According to r²SCAN, TaIr2Au (Immm) has a theoretical band gap of 0.00 eV. At the r²SCAN level, Cs2Rb2BeAsP (R3m) (remark: without LO-TO splitting) shows a highest zone-center phonon of 828 cm-1. At the GGA-PBEsol level, W2InGaO8 (Imm2) (at 4.5 GPa) shows a density of states within about 0.4 eV of the Fermi level of 0.438 states/eV per atom. At the GGA-PBEsol level, Sr3Ag2Mg2P4 (P-3m1) (+2% biaxial strain in the (10-10) plane) shows a lowest optical phonon at the zone centre (negative if imaginary) of 52.20 cm⁻¹. At the PET-OMAD-S (machine-learned potential) level, Cu2ZnPbS4 (I-42m) shows a volume of 20.1 Å³/atom. At the GGA-PBEsol level, Ti4Mo3Ir (Pmmm) shows a volume of 15.0 Å³/atom. According to PET-OMat-S (machine-learned potential), LaHf2Ni (P4/mmm) has a bulk modulus of 75 GPa. At the HSE12s level, Y3Sc2Ga2N7 (I4/mmm) shows a theoretical band gap of 1.33 eV. According to r²SCAN, ordered In0.25Al0.5Ga0.25As0.5Sb0.5 (Pm) (-0.75% biaxial strain in the (010) plane) has a lowest optical phonon at the zone centre (negative if imaginary) of 43.13 cm⁻¹. At the r²SCAN level, In4HgSeTe2 (P2/m) (at 2 GPa) (remark: without LO-TO splitting) shows a highest zone-center phonon of 133 cm-1. According to LDA, Zr3Sc3Ru2Pt4 (I4/mmm) has a volume of 16.9 Å³/atom. At the GGA-PBEsol level, PbBiO2Br (I4mm) shows a lowest optical phonon at the zone centre (negative if imaginary) of 70.92 cm⁻¹, a mean lattice thermal conductivity at 300 K of 4.116 W/(m K), a lattice thermal conductivity across the c axis at 300 K of 5.671 W/(m K), a lattice thermal conductivity along the c axis at 300 K of 1.007 W/(m K) and a mean lattice thermal conductivity at 300 K with a single isotope of each element of 4.130 W/(m K). According to GGA-PBEsol, LuZnGa2 (P4/mmm) has an elastic constant C13 of 51.03 GPa, an elastic constant C33 of 161.0 GPa, an elastic constant C44 of 66.56 GPa, a Drude plasma energy (mean over directions) of 6.008 eV, a Drude plasma energy (in the basal plane) of 5.916 eV and a Drude plasma energy (along c) of 6.188 eV. At the BEEF-vdW level, Sr2PdPtSn6 (Amm2) shows a theoretical band gap of 0.00 eV. According to r2SCAN0, SrNbNO2 (I4cm) (+0.5% uniaxial strain along [110]) has a theoretical smallest direct gap of 3.927 eV, an energy relative to the unstrained cell of 0.261 meV/atom and a uniaxial stress, positive in tension of 1.278 GPa. When unstrained SrNbNO2 (perovskite, I4/mcm) is measured, the band gap is 1.8 eV (powder, UV-vis diffuse reflectance spectroscopy). At the HSEsol level, CaZnGa (P63/mmc) shows an elastic constant C33 of 46.71 GPa, an elastic constant C44 of 38.96 GPa, a Poisson's ratio (Hill average) of 0.177, a longitudinal speed of sound in a polycrystal of 4.700 km/s, a transverse speed of sound in a polycrystal of 2.944 km/s and an elastic Debye temperature of 350.4 K. According to HSE, Lu2ScInGaN5 (Imm2) has a mean distance from Lu to its 6 nearest neighbours of 2.325 Å. At the RS-DDH level, Cd4HgZnS6 (P3m1) shows a theoretical band gap of 1.84 eV. According to HSE, MgZrIrIn (F-43m) (-1.5% biaxial strain in the (001) plane) has a theoretical band gap of 1.09 eV. At the GGA-PBEsol level, ε-Ti2N (P4_2/mnm) (-3% biaxial strain in the (110) plane) shows a lowest optical phonon at the zone centre (negative if imaginary) of 45.56 cm⁻¹. At the r2SCAN+rVV10 level, Sn2PtSSe5 (P3m1) (at 4 GPa) shows a change in volume of -8.875 %. At the r2SCAN+D3(BJ)-ATM level, HgIn4As4Se (R3m) (on the lattice of HgIn4As4S) (remark: doubtful: the gap is so narrow that the bands may be crossed or inverted) shows a theoretical smallest direct gap of 0.104 eV. At the MACE-MPA-0 (machine-learned potential) level, InB3Sb4 (P-4m2) (remark: doubtful: it relaxed to a cell whose proportions differ from the given one's by over 8%) shows a shear modulus (Hill average) of 23.63 GPa, a Young's modulus (Hill average) of 64.68 GPa, an elastic constant C11 of 137.6 GPa, an elastic constant C12 of 52.07 GPa, an elastic constant C13 of 67.97 GPa and an elastic constant C33 of 94.82 GPa. At the GGA-PBEsol level, Ga2BP3 (P3m1) shows a formation energy of -0.20 eV/atom.